Computed values

According to PBE, CuAl2-type Zr2Ni (under biaxial strain of +0.8% in the (001) plane) has a volume of 18.6 Å³/atom. In experiments on unstrained Zr2Ni (I4/mcm), the volume is 18.47 Å³/atom (diffraction).
At the PBE level, Ge5SiN8 (Pm) shows an energy of formation of -0.22 eV/atom.
According to PBE, monoclinic TiSi2O6 (C2, no. 5) (remark: doubtful) has a mean distance from the Ti site to its 4 nearest neighbours of 1.819 Å.
According to PBE, an ultrathin sheet of TaWO4 (remark: doubtful) has a density of states within about 0.2 eV of the Fermi level of 0.283 states/eV per atom.
According to optB88-vdW, monoclinic CdSn2GeO4 (Cm, no. 8) (at a pressure of 1.5 GPa) has a theoretical band gap of 0.74 eV.
According to PBEsol, trigonal VW2Mo3C6 (P3m1, no. 156) has an energy of formation of -0.24 eV/atom.
At the PBEsol level, In2GaAlAs4 (Pmm2) shows an energy of formation of -0.27 eV/atom.
At the r2SCAN level, NaCrN2 (I-42d) (+1.6% biaxial strain in the (001) plane) shows a density of states within about 0.2 eV of the Fermi level of 0.279 states/eV per atom, a spin polarisation near the Fermi level of 100 % and a largest spin moment on one atom of 1.319 μB.
At the EAM (force field) level, rhombohedral Zr2FeNi3 (R-3m, no. 166) shows a lowest optical phonon at the zone centre (negative if imaginary) of 119.5 cm⁻¹.
At the PBEsol level, monoclinic InAl5PAs5 (Cm, no. 8) shows an energy of formation of -0.40 eV/atom.
According to PW91, orthorhombic ZrWMo (Imma, no. 74) (under biaxial strain of +1% in the (001) plane) has a volume of 18.7 Å³/atom.
According to PBE, TlFeO3 (R-3c) (spins alternating (0001) planes) has a largest spin moment on one atom of 3.767 μB.
At the PBE level, monoclinic Cd4HgS2Te3 (Cm, no. 8) (under biaxial strain of -1% in the (100) plane) shows an energy relative to the unstrained cell of 1.424 meV/atom and a mean in-plane stress, positive in tension of -0.619 GPa.
At the PBEsol level, Li4NiPdAs4 (C2/m) (-1% biaxial strain in the (001) plane) shows a volume of 16.8 Å³/atom.
According to PBE, Sc2YAlAs4 (Pmmm) (at 5 GPa) has a volume of 20.2 Å³/atom.
According to rev-vdW-DF2, WMoS2Se2 (P-6m2) (+2.4% biaxial strain in the (0001) plane) (remark: without LO-TO splitting) has a top optical phonon of 437 cm-1.
At the PW91 level, rhombohedral Ag3CuCl4 (R-3m, no. 166) (remark: doubtful: the gap is so narrow that the bands may be crossed or inverted) shows a theoretical band gap of 0.02 eV.
According to MACE-MPA-0 (machine-learned potential), monoclinic Hf2Ti2NbN5 (Cm, no. 8) (ε_[001] = +1%, uniaxial) has a volume of 10.8 Å³/atom.
According to PET-OMat-S (machine-learned potential), HfSi2N4 (Pm) (-1% uniaxial strain along [010]) has a volume of 12.2 Å³/atom.
According to PBE, luzonite-type In0.25Ga0.75P has a density of 4.188 g/cm³, a mean distance to the nearest neighbour of 2.419 Å, a lattice constant a of 5.621 Å and a mean distance from the P site to its 4 nearest neighbours of 2.435 Å.
At the PBEsol level, CrVAs2 (P-3m1) shows a density of 6.810 g/cm³, a mean distance to the nearest neighbour of 2.479 Å, a lattice constant a of 3.495 Å, a lattice constant c of 5.827 Å and a mean distance from the Cr site to its 6 nearest neighbours of 2.469 Å.
At the MACE-MPA-0+D3(BJ) (machine-learned potential) level, orthorhombic lanthanum lutetium oxide (Pnma, no. 62) (+3% uniaxial deformation along [001], cell otherwise fixed) shows an energy relative to the unstrained cell of 9.738 meV/atom and a uniaxial stress, positive in tension of 7.151 GPa.
At the HSEsol level, layered hexagonal scandium mononitride shows a theoretical smallest direct gap of 2.188 eV. When ScN (rock-salt, Fm-3m) is measured, the smallest direct gap is 2.1 eV.
According to PBE, rhombohedral Pb3Sn2S2Se3 (R-3m, no. 166) has a volume of 28.0 Å³/atom.
At the LDA level, rhombohedral KRbCu2O3 (R-3m, no. 166) (at a pressure of 3 GPa) shows a density of states within about 0.2 eV of the Fermi level of 0.509 states/eV per atom.
According to r2SCAN, CoAg (R-3m) has a density of states at the Fermi level of 0.501 states/eV per atom, a mean Fermi velocity of 5.789 10⁵ m/s, a spin polarisation near the Fermi level of -49.64 % and a largest spin moment on one atom of 2.023 μB.
According to PBE+U, Cu3ZnV8O16 (C2) has an energy of formation of -2.14 eV/atom.
At the r2SCAN+D3(BJ) level, trigonal In2Ga6Se5S3 (P3m1, no. 156) (under biaxial strain of -0.75% in the (0001) plane) (remark: doubtful) shows a lattice constant c of 32.34 Å.
According to PBE, a sheet of GeSnI4 (+1.5% biaxial strain in its plane) has an energy relative to the unstrained cell of 1.764 meV/atom and a mean in-plane stress, positive in tension of 0.347 N/m.
At the PBE level, LaNi4Sn2 (I4/mcm) shows a net moment of 0.00 μB/atom.
According to r2SCAN, orthorhombic dimagnesium silicate (Pbam, no. 55) has an energy of formation of -2.96 eV/atom. Experimentally, Mg2SiO4 (olivine, Pnma) has a formation enthalpy of -2175.7 kJ/mol (298.15 K).
According to PBE, cubic niobium(IV) carbide has a volume of 11.2 Å³/atom. Measurements on it find a volume of 11.16 Å³/atom (diffraction).